Simulation summary

## Hf2Sn2S7Se in Cm, +2% biaxial strain in the (001) plane, other dimensions held
GGA-PBEsol results
remark: doubtful: the gap is so narrow that the bands may be inverted
hole mass (harmonic mean over directions): 0.718 m_e

## Ba₂Ni₅Ge₄ (barium nickel germanide) in C2/m, no. 12
r2SCAN meta-GGA results
density of states within about 0.4 eV of the Fermi level: 0.558 states/eV per atom

## NiGaAl₂ intermetallic in P4₂/mnm, no. 136
GGA-PBE results
net moment: 0.00 μB/atom

## SrPbTi2O6 in P4/mmm, +2% biaxial strain in the (001) plane
r2SCAN+rVV10 results
volume: 12.3 Å³/atom

## InB₂N₂P in P3m1, no. 156
MACE-MPA-0 (machine-learned potential) results
remark: doubtful: it relaxed to a cell whose proportions differ from the given one's by over 8%
volume: 10.7 Å³/atom

## HfMoN₂ (hafnium molybdenum nitride) in P6̄m2, no. 187
PET-OMat-S (machine-learned potential) results
bulk modulus: 250 GPa

## KSbO₂ in R3̄m, no. 166
GGA-PBE results
lowest optical phonon at the zone centre (negative if imaginary): -165.8 cm⁻¹

## cobalt(II) metaphosphate in P4₂/mnm, no. 136
rSCAN results
net moment: 0.33 μB/atom

## Ba₂Sb₂O₅ in P2₁/c, no. 14
r2SCAN meta-GGA results
volume: 17.9 Å³/atom

## trisodium arsenide in P6₃/mmc, no. 194
GGA-PBEsol results
lowest optical phonon at the zone centre (negative if imaginary): 57.74 cm⁻¹

## WMoS2Se2 in Pm, +4.5% uniaxial strain along [100]
GFN1-xTB (tight binding) results
calculated band gap: 1.13 eV
experiment: WMoS2Se2 (alloy, P63/mmc): optical gap 1.74 eV (nanostructure, UV-Vis absorbance)

## tungsten mononitride in P6₃mc, no. 186
GGA-PBE results
remark: doubtful: it includes the strain energy of another functional's geometry
energy of formation: -0.09 eV/atom
experiment: WN (δ, WC-type, P-6m2): formation enthalpy -24.5 kJ/mol (298 K)

## ordered SnS₀.₅Se₀.₇₅Te₀.₇₅ in P3m1, no. 156
r2SCAN+rVV10 results
remark: doubtful: it includes the strain energy of another functional's geometry
energy of formation: -0.33 eV/atom

## pyrite-type nickel diarsenide
GGA-PBE results
lowest optical phonon at the zone centre (negative if imaginary): 98.24 cm⁻¹

## GaAlNP in Pmc2₁, no. 26
GGA-PBEsol results
volume: 15.0 Å³/atom

## TiSSe, 2D slab
PET-OMat-S (machine-learned potential) results
lowest optical phonon at the zone centre (negative if imaginary): 74.16 cm⁻¹